NbO10TaV2 in P2_1/c by r2SCAN+rVV10 → formation energy -2.78 eV per atom
BaO3Pa in Pm-3m by DFT (r2SCAN) → formation energy -3.45 eV per atom
Br2LiY3 in P-3m1 by DFT (r2SCAN) → formation energy -1.00 eV per atom
ThNi2Si2 in I4/mmm by DFT-PBE → formation energy -0.86 eV per atom
LuO4Sb in I-4m2 by r2SCAN+rVV10 → formation energy -2.56 eV per atom
Ga8IrTi2 in P4/mmm by DFT (r2SCAN) → formation energy -0.37 eV per atom
N2NaTa in R-3m by DFT (r2SCAN) → formation energy -1.12 eV per atom
monoclinic gallium(III) sulfide by r2SCAN+rVV10 → formation energy -0.82 eV per atom [observed: formation enthalpy -516 kJ/mol (298 K, thermochemical tables)]
B20 rhodium germanide by DFT (r2SCAN) → formation energy -0.49 eV per atom [observed: RhGe (Pnma): formation enthalpy -113.8 kJ/mol, or -0.5897 eV/atom (direct synthesis calorimetry)]
Ga5Te8 in P-42m by DFT (r2SCAN) → formation energy -0.35 eV per atom
KNaMg2Cl6 in R3 by r2SCAN+rVV10 → formation energy -2.21 eV per atom
Dy2NbO7Sc in Imma by DFT (r2SCAN) → formation energy -3.62 eV per atom